monoclinic AlBO₃ in P2₁/c by r2SCANh → V/N 7.7 A^3/atom [lab value: AlBO3 (R-3c): volume = 7.91 Å³/atom (diffraction)]
rhombohedral NiF₃ in R3̄c by r²SCAN → V/N 10.6 A^3/atom
tetragonal TiTaRe₂ in P4/mmm by r²SCAN → V/N 15.6 A^3/atom
trigonal Cu₅Te₄ in P3̄m1 by r²SCAN → V/N 22.3 A^3/atom
Mn4Co4GeSi3 in Pm by r²SCAN → V/N 12.2 A^3/atom
Zr3RuC in P4/mmm by PBEsol → V/N 16.5 A^3/atom
RbOs₂O₆ β-pyrochlore by PBEsol → V/N 14.3 A^3/atom [lab value: volume = 14.37 Å³/atom (300 K, diffraction)]
stannite Cu₂CdSnTe₄ by HSE06+D3 → V/N 28.8 A^3/atom
rhombohedral Pb₄HfTi₃O₁₂ in R3̄m by HSE06 → V/N 13.8 A^3/atom
Ti3SnO8 in Immm by r2SCAN+rVV10 → V/N 10.8 A^3/atom
monoclinic Ge₂SiAs₃ in C2/m by r2SCAN+rVV10 → V/N 23.4 A^3/atom
tetragonal Cu₂HgO₂ in P4₁2₁2 by r2SCAN+U → V/N 13.8 A^3/atom
rhombohedral NiV₂O₆ in R3 by r2SCAN+U → V/N 10.7 A^3/atom [lab value: NiV2O6 (P-1): volume = 10.88 Å³/atom (diffraction)]
TiTaB2 in Pmc21 by r²SCAN → V/N 10.9 A^3/atom
monoclinic MgSb₂S₄ in C2/m by r2SCAN+rVV10 → V/N 25.8 A^3/atom
orthorhombic K₂B₂S₅ in Pbcn by HSE06 → V/N 33.3 A^3/atom